Na5CoSO2 (P4/mmm): theory against experiment

Lattice constant a: calculated: DFT (PBE) 4.63 Å | expt.: 4.598 Å (diffraction)
Volume: calculated: MACE-MPA-0 (machine-learned potential) 19.54 Å³/atom; DFT (PBE) 19.12 Å³/atom; CHGNet 0.3.0 (machine-learned potential) 19.02 Å³/atom; DFT (r2SCAN) 18.4 Å³/atom | expt.: 18.92 Å³/atom (diffraction)
Lattice constant c: calculated: DFT (PBE) 8.03 Å | expt.: 8.056 Å (diffraction)